Calculated properties

Q: What does DFT-LDA give for tetragonal AlAu2BSe4 (space group I-4)?
A: The V/N is 20.6 Å³ per atom.

Task: estimate the PET-MAD-S 1.6 (machine-learned potential) result for rhombohedral In3Sc5N8 (space group R-3m).
Answer: V/N 11.7 Å³ per atom

Q: What does r²SCAN+D3(BJ)-ATM give for rhombohedral MoZn3O6 (space group R3) (+2% biaxial strain in the (0001) plane)?
A: The V/N is 11.1 Å³ per atom.

Task: estimate the PET-MAD-S 1.6 (machine-learned potential) result for tetragonal ZrOTe (space group P4/nmm).
Answer: V/N 20.5 Å³ per atom

Task: estimate the MACE-MPA-0 (machine-learned potential) result for rhombohedral AuCa2O2Br (space group R-3m).
Answer: V/N 20.4 Å³ per atom

Q: What does Stillinger-Weber (force field) give for orthorhombic ZnHgCd2Se4 (space group Pmm2)?
A: The V/N is 26.5 Å³ per atom.

Q: What does HSE06 hybrid DFT give for tetragonal gallium phosphate (space group I-4) (+1.5% uniaxial strain along [110])?
A: The V/N is 15.6 Å³ per atom.
Measurements on unstrained GaPO4 (P3121) find a volume of 12.60 Å³/atom (173 K, diffraction).

Q: What does HSE06 hybrid DFT give for orthorhombic NiPt2Sc (space group Cmmm)?
A: The V/N is 15.0 Å³ per atom.